PBEsol predicts that triclinic Ba₃As₂P₄N₈O₆ in P-1, no. 2 has an average volume per atom of 13.5 A^3/atom.
r2SCAN predicts that orthorhombic TiAg in Pmma, no. 51 has an average volume per atom of 17.2 A^3/atom. Experimentally, TiAg (P4/mmm) has a volume of 17.17 Å³/atom (diffraction).
HSE06 gives orthorhombic TiNb₂CoIr₂Al₆ in Cmmm, no. 65 an average volume per atom of 14.5 A^3/atom.
r2SCAN+SOC predicts that monoclinic LaScTa₂O₈ in C2, no. 5 ((100) biaxial strain, ε = -2%) has an average volume per atom of 12.1 A^3/atom.
PBEsol predicts that triclinic Na₂InSbI₅Br in P1, no. 1 has an average volume per atom of 38.4 A^3/atom.
PET-MAD-S 1.6 (machine-learned potential) gives monoclinic Sr₂SnPbSi in Pm, no. 6 an average volume per atom of 30.9 A^3/atom.
r2SCAN gives orthorhombic MgCd₄S₂Se₃ in Imm2, no. 44 an average volume per atom of 26.9 A^3/atom.
r2SCAN predicts that monoclinic SnGe₄O₉ in C2, no. 5 has an average volume per atom of 12.8 A^3/atom.
PET-OMAD-S (machine-learned potential) gives tetragonal Ca₂CdZnTe₄ in I-4, no. 82 an average volume per atom of 36.6 A^3/atom.
HSE06+D3(BJ) predicts that trigonal Pt₃TeSSe₄ in P3m1, no. 156 (remark: doubtful: it relaxed to a cell whose proportions differ from the given one's by over 8%) has an average volume per atom of 19.2 A^3/atom.
PET-MAD-S 1.6 (machine-learned potential) predicts that tetragonal V₂Al₃ in P4/m, no. 83 has an average volume per atom of 14.3 A^3/atom.
BLYP gives cubic MgTaIrZn in F-43m, no. 216 an average volume per atom of 16.2 A^3/atom.
r2SCAN predicts that tetragonal LuAu₂In₂ in I4/mmm, no. 139 has an average volume per atom of 22.2 A^3/atom.
PET-OMAD-S (machine-learned potential) gives cubic CdRh₂Sn in Fm-3m, no. 225 an average volume per atom of 16.0 A^3/atom.
PBEsol predicts that KTlTeSe4 in Cm (+2.4% biaxial strain in the (001) plane) has an average volume per atom of 29.4 A^3/atom.
HSE06 gives tetragonal SrAg₃Ga in I4mm, no. 107 an average volume per atom of 23.4 A^3/atom.
r2SCAN+SOC predicts that CaZnLaAg in P4mm has an average volume per atom of 26.0 A^3/atom.
HSE06 predicts that Ca3Lu4O9 in R32 has an average volume per atom of 14.5 A^3/atom.
PBEsol predicts that monoclinic GaAlB₂N₄ in Cm, no. 8 has an average volume per atom of 8.2 A^3/atom.
r2SCAN gives tetragonal MgZn₂O₃ in I4/mmm, no. 139 ((001) biaxial strain, ε = +1.6%) an average volume per atom of 9.8 A^3/atom.
r2SCAN+D4 predicts that trigonal In₂Ga₂Sb₃As in P3m1, no. 156 has an average volume per atom of 30.1 A^3/atom.
HSE06 predicts that trigonal CsScCdBr₆ in P312, no. 149 has an average volume per atom of 39.7 A^3/atom.
r2SCAN gives rhombohedral CsTl₂InCl₆ in R3, no. 146 an average volume per atom of 35.3 A^3/atom.
HSE06 gives hexagonal TiNiIn in P6₃/mmc, no. 194 an average volume per atom of 15.5 A^3/atom.